Simulation summary

GGA-PBE gives Al₆Mn₆Dy (Immm, No. 71) a ΔHf of -0.25 eV per atom.

PBE0@PBE gives WMoO6 (P4cc) (-2.25% biaxial strain in the (001) plane) a computed energy gap of 3.26 eV.

PET-OMAD-S (machine-learned potential) gives B27 TiSi (+1.2% isotropic strain within the (100) plane) a V/N of 14.7 Å3/atom.

GFN1-xTB (tight binding) predicts that W3ReS8 (P-6m2) (at 1.5 GPa) (remark: doubtful: it relaxed to a cell whose proportions differ from the given one's by over 8%) has a V/N of 16.8 Å3/atom.

RPBE gives CuRu2P2I2 (F-43m) (+1% uniaxial strain along [111], other dimensions held) a N(E) within ~0.4 eV of EF of 0.439 states/eV per atom.

LDA (VWN) gives Mg5In (P-62m) (remark: doubtful) a N(E) within ~0.2 eV of EF of 0.442 states/eV per atom.

optB88-vdW predicts that Cu2H2OS (Pm) (+1.6% biaxial strain in the (001) plane) (remark: doubtful: it relaxed to a cell whose proportions differ from the given one's by over 8%) has a V/N of 11.4 Å3/atom.

GGA-PBEsol predicts that SiGe (C2/c) (at 2 GPa) has a V/N of 21.0 Å3/atom.

PET-OMAD-S (machine-learned potential) gives Sb₄Te₃Se₃ (Cm, No. 8) (-1.5% isotropic strain within the (001) plane) an elastic strain energy of 1.692 meV/atom and an average in-plane stress (tensile positive) of -0.666 GPa.

r2SCAN meta-GGA predicts that CuAl₂ (P3̄m1, No. 164) (+1.5% [11̄00] uniaxial strain) has a N(E) within ~0.2 eV of EF of 0.228 states/eV per atom, an average Fermi velocity of 10.33 10⁵ m/s, an elastic strain energy of 0.897 meV/atom and a stress along the uniaxial loading direction (positive for tension) of 1.689 GPa.

HSE06 hybrid DFT gives MoZrNa₂O₆ (R3, No. 146) a computed smallest valence-to-conduction band gap at the same k-point of 3.327 eV.

MACE-MPA-0 (machine-learned potential) gives VZr₂HfS₈ (P4̄m2, No. 115) a V/N of 19.7 Å3/atom.

GGA-PBEsol gives In2GaAlS6 (P-6m2) a V/N of 20.7 Å3/atom.

GFN1-xTB (tight binding) predicts that GeSi₂ (P3̄m1, No. 164) has a compression modulus of 79 GPa.

GGA-PBEsol gives β-Zr (Im-3m) a V/N of 21.7 Å3/atom. In the lab, Zr (Im-3m) shows a volume of 23.72 Å³/atom (diffraction).

GGA-PBEsol gives hexagonal MoP (+1.2% isotropic strain within the (0001) plane) a (0001) out-of-plane strain of -0.738 %.